Calculated properties

Within r2SCAN+rVV10, lead(II) selenide in Cmcm is found to have a volume per atom of 28.4 Å^3/atom. Experimentally, PbSe (Fm-3m) has a volume of 28.71 Å³/atom (diffraction). Within PBE, ScTaO4 in Cmmm (-1.2% biaxial strain in the (001) plane) is found to have a volume per atom of 12.0 Å^3/atom. Within WC, NbMoN₂ in P6̄m2 (at 5 GPa) is found to have a density of states within about 0.2 eV of the Fermi energy of 0.374 states/eV per atom. Within HSE06, CdZnSeTe in P3m1 (-1.5% biaxial strain in the (10-10) plane) is found to have a calculated lowest direct band-gap energy E_dir of 1.572 eV.